DFT results

1. Sn3Al in P4/mmm: PBE+SOC calculated electronic band gap 0.00 eV
2. CuAu-ordered GaAlAs2 in P-4m2, +2% biaxial strain in the (001) plane, other dimensions held: PET-OMat-S (machine-learned potential) (remark: without LO-TO splitting) ω_max(Γ) 342 1/cm
3. PtS7SeSn3 in R3m, rhombohedral: DFT-PBEsol stiffness matrix element C13 21.59 GPa, stiffness matrix element C33 103.8 GPa, stiffness matrix element C44 27.24 GPa, polycrystalline Poisson's ratio ν (Hill average) 0.230, longitudinal sound velocity v_l (polycrystalline) 3.912 km/s, speed of sound (shear waves, polycrystal) 2.316 km/s
4. B2 AuZn: optB86b-vdW volume 15.8 Å3/atom; vs measured: volume 16.23 Å³/atom (diffraction)
5. Hf5N8Sn in F-43m, cubic: vdW-DF-cx electron effective mass m* 0.36 m_0
6. Fe3PdNi2 in C2/m, +1% biaxial strain in the (001) plane: DFT-PBEsol lattice parameter a 10.82 Å, lattice parameter b 2.612 Å, c-axis length 5.159 Å, mass density 9.195 g cm⁻³, average nearest-neighbor distance ⟨d_NN⟩ 2.471 Å, shortest center-to-vertex distance in the Pd coordination polyhedron 2.575 Å
7. Br2CsIPb in Amm2, orthorhombic: DFT-PBEsol electron effective mass m* 0.16 m_0
8. tetragonal FLaO in P4/nmm, tetragonal: SevenNet-0 (machine-learned potential) E − E(R-3m) -1.60 meV atom⁻¹
9. CHfMoSi in R3m, rhombohedral, using the NbMoCSi cell parameters: DFT (r2SCAN) density of states within about 0.2 eV of the Fermi energy 0.490 states/eV per atom, Fermi velocity averaged over the Fermi surface 3.865 10⁵ m/s
10. CuO2Pb in P4/mmm, tetragonal: DFT-PBE E_form -0.68 eV/atom
11. La2O3 in P6/mmm, hexagonal, +2% isotropic strain within the (0001) plane: DFT (r2SCAN) volume 23.6 Å3/atom; vs measured: unstrained La2O3 (Ia-3): volume 18.62 Å³/atom (diffraction)
12. Cd3S2Se in I-4m2, tetragonal: DFT-PBE volume 27.7 Å3/atom
13. ordered KBr0.5I0.5 in P4/mmm, tetragonal: DFT-PBE lowest zone-center optical phonon frequency (negative if imaginary) 26.57 1/cm, relative permittivity ε_r (electronic contribution, averaged over directions) 3.026
14. NiAs-type MoN in P63/mmc, +0.8% biaxial strain in the (11-20) plane: DFT-PBEsol density of states within about 0.2 eV of the Fermi energy 0.476 states/eV per atom, Fermi velocity averaged over the Fermi surface 6.882 10⁵ m/s, strain energy E_s 2.926 meV atom⁻¹, mean biaxial stress (tension positive) 6.156 GPa
15. Sn4PbGe5 in R3m: DFT (r2SCAN) density of states within about 0.2 eV of the Fermi energy 0.092 states/eV per atom
16. LiSe6Ti3 in P-3m1, trigonal: PBE+D3(BJ) lattice parameter a 3.514 Å, c-axis length 18.11 Å, mass density 5.355 g cm⁻³, average nearest-neighbor distance ⟨d_NN⟩ 2.554 Å, shortest center-to-vertex distance in the Ti coordination polyhedron 2.531 Å, longest center-to-vertex distance in the Ti coordination polyhedron 2.585 Å
17. Cl2N2NbW in Cm, monoclinic, -1.2% isotropic strain within the (100) plane: PBE+D3(BJ) density of states within about 0.2 eV of the Fermi energy 0.319 states/eV per atom, strain energy E_s 5.725 meV atom⁻¹, mean biaxial stress (tension positive) -4.904 GPa
18. hydrophilite (CaCl2): WC calculated electronic band gap 5.37 eV; vs measured: band gap 10.5 eV (single crystal, XPS and quantum yield)
19. BiTe in Fm-3m, cubic, +0.5% isotropic strain within the (110) plane: DFT-PBE volume 34.5 Å3/atom; vs measured: unstrained BiTe (Fm-3m): volume 33.85 Å³/atom (diffraction)
20. AsGaInSb in Pmm2, orthorhombic, +1.2% isotropic strain within the (001) plane: DFT-PBE lattice parameter a 4.413 Å, lattice parameter b 4.449 Å, c-axis length 6.156 Å, mass density 5.239 g cm⁻³, average nearest-neighbor distance ⟨d_NN⟩ 2.639 Å, shortest center-to-vertex distance in the Ga coordination polyhedron 2.584 Å
21. MgZnO2 in P-4m2: DFT-PBE calculated electronic band gap 2.10 eV; vs measured: MgZnO2 (alloy, P63mc): band gap 4.5 eV (film)
22. ordered Hf0.5Zr0.5Cl4 in P-1, triclinic: HSE06@PBE calculated minimum vertical band gap 5.268 eV
23. GaAs in F-43m, on the lattice of GaP: DFT (LDA) polycrystalline Poisson's ratio ν (Hill average) 0.324, longitudinal sound velocity v_l (polycrystalline) 5.553 km/s, speed of sound (shear waves, polycrystal) 2.834 km/s, elastic-constant Debye temperature T_D 350.0 K; vs measured: unstrained GaAs (F-43m): longitudinal speed of sound 5.24 km/s, transverse speed of sound 3.35 km/s (single crystal, 300 K, piezoelectrically active shear mode); unstrained GaAs (sphalerite, F-43m): Poisson's ratio 0.29; unstrained GaAs (zincblende, F-43m): Debye temperature 344 K (300 K)
24. ordered W0.8Mo0.2N in P-6m2, hexagonal, -1% isotropic strain within the (0001) plane: DFT-PBE (remark: doubtful) strain energy E_s 4.079 meV atom⁻¹
25. HfWMoC2 in R3m: DFT (LDA) (remark: doubtful: it includes the strain energy of another functional's geometry) E_form -0.22 eV/atom
26. S3W in Pm-3m, cubic, +1.2% isotropic strain within the (111) plane: DFT (r2SCAN) (remark: doubtful) lowest zone-center optical phonon frequency (negative if imaginary) -76.91 1/cm
27. GaAlSb2 in P-4m2: AM05 (remark: without LO-TO splitting) ω_max(Γ) 324 1/cm
28. PtS4Ta in P2/m, monoclinic: PBE+D3(BJ) E_form -0.68 eV/atom
29. Ba2Si3Ge in P-1: DFT-PBEsol calculated electronic band gap 0.00 eV
30. Al2Co6HfNbTa2 in P3m1, trigonal: optB88-vdW volume 13.4 Å3/atom
31. MoSeTe, 2D sheet: DFT-PBE (remark: doubtful) electron affinity (EA) 4.01 eV
32. ordered Ge0.5Si0.5O2 in I-4, tetragonal: HSE06@PBE calculated electronic band gap 6.34 eV